Simulation summary

DFT (PBEsol) run on δ-SnAu in No. 194, Li_Au center, 1/16 substitution finished: substitution energy = -0.38 eV
optB86b-vdW+SOC run on UPt3 in P63/mmc, (10-10) surface, 9.8 Å film finished: total magnetic moment per atom = 0.20 μ_B/atom
DFT (r2SCAN) run on hexagonal AlGaScN3 in No. 186, O_N center (next to 3 Al and 1 Sc), 1/18 substitution (remark: doubtful: the moment doesn't fit the electron count, so bands are partly filled on this k-mesh) finished: M_tot per cell = 0.805 μ_B, largest atomic spin magnetic moment = 0.108 μ_B
hybrid DFT (HSE06) run on orthorhombic MgSiN2 in Pna21, Cd substituting for Mg, 1 in 8 finished: theoretical maximum bandgap in the neighbourhood of the Fermi energy = 4.853 eV, theoretical occupied-unoccupied gap = 4.853 eV [measured: undoped MgSiN2 (wurtzite-type superstructure, orthorhombic, Pna21): band gap = 5.6 eV (powder, X-ray absorption and emission spectroscopy)]